Within DFT (PBEsol), Ti3B2C2 [R-3m] is found to have a net magnetic moment μ of 0.00 μ_B/atom.
SnBrF [Pnma] was studied in r2SCAN meta-GGA, where its ρ equals 4.42 g/cm³ and its cohesive energy equals 3.44 eV atom⁻¹.
Within r2SCAN meta-GGA, HgS2 [C2/c] is found to have a net magnetic moment μ of 0.00 μ_B/atom.
Within r2SCAN+U, CsW6Sb2O24(NO2) [R3] is found to have a V/N of 15.2 Å³/atom.
NaTi2BrCl8 [P2_1/m] (temperature: 300) was studied in r2SCAN+U+rVV10, where its phonon thermal conductivity κph in the direction where it is highest, from the Boltzmann equation with r2SCAN+U at 300 K equals 0.77 W/(m·K), its κl,avg (300 K, isotopically pure, BTE, r²SCAN+U) equals 0.60 W/(m·K), its 4-phonon to total scattering rate ratio τ_4ph⁻¹/τ_tot⁻¹ for heat-carrying modes (phonon BTE, r2SCAN+U, 300 K) equals 21.2 %, its MFP above which phonons contribute half of κL at 300 K from the Boltzmann transport equation with r²SCAN+U equals 5.0 nm, its lattice thermal conductivity along the a axis at 300 K from the Boltzmann transport equation with r2SCAN+U equals 0.52 W/(m·K) and its lattice contribution to the thermal conductivity along b at 300 K (Peierls–Boltzmann equation, r2SCAN with a Hubbard U correction) equals 0.77 W/(m·K).
Within r2SCAN+DMFT at 600 K with a fixed double counting, LuCoGe [P-62m] (double counting: fixed, bands: r2scan, kelvin: 600) is found to have a relative change in resistivity for a tenfold reduction in the assumed scattering rate of 67 %.
Within r2SCAN meta-GGA, stishovite (SiO2) [P4_2/mnm] is found to have a ρ of 4.27 g/cm³, a formation energy ΔEcp relative to the most competing phases of 143 meV per atom and a cohesive energy of 6.33 eV atom⁻¹. When it is measured, the density is 4.28 g/cm³ (stishovite, 298 K, crystallographic) and the cohesive energy is 1809.7 kJ/mol (stishovite, 298 K, enthalpy of atomisation from thermochemical data).
CdGa4As4S [R3m] was studied in r2SCAN meta-GGA, where its net magnetic moment μ equals 0.00 μ_B/atom.
BaZn2As2 [Pnma] (wavelength: 940, thickness: 600, diameter: 5, bias: 1.2, gap: HSE06, bands: hse06) was studied in AMSET (on HSE06's bands), where its electron mobility in the photodiode equals 97.2 cm²/Vs and its mobility μp of holes in the photodiode material equals 94.8 cm²/Vs.
Co3IrO6 [R3] was studied in r2SCAN meta-GGA, where its G equals 143 GPa and its Young's modulus E equals 366 GPa.
Within a fit to the RPA's screening (on r2SCAN's bands), ScTaO4 [I4_1md] is found to have an inverse screening length of 1.43 Å⁻¹.
2H delafossite CuCrO2 (temperature: 300, grain: 100) was studied in r2SCAN+U (remark: without scattering by spins), where its phonon thermal conductivity κph in the direction where it is highest, from the Boltzmann equation with r2SCAN+U at 300 K equals 78.49 W/(m·K), its κl,avg (300 K, isotopically pure, BTE, r²SCAN+U) equals 70.80 W/(m·K), its lattice thermal conductivity along the a axis at 300 K from the Boltzmann transport equation with r2SCAN+U equals 64.17 W/(m·K), its lattice contribution to the thermal conductivity along b at 300 K (Peierls–Boltzmann equation, r2SCAN with a Hubbard U correction) equals 64.17 W/(m·K) and its r²SCAN+U Boltzmann transport lattice thermal conductivity κ_lat along [001] at 300 K equals 78.49 W/(m·K). When CuCrO2 (R-3m) is measured, the thermal conductivity is 5.5 W/(m K) (polycrystal, 300 K).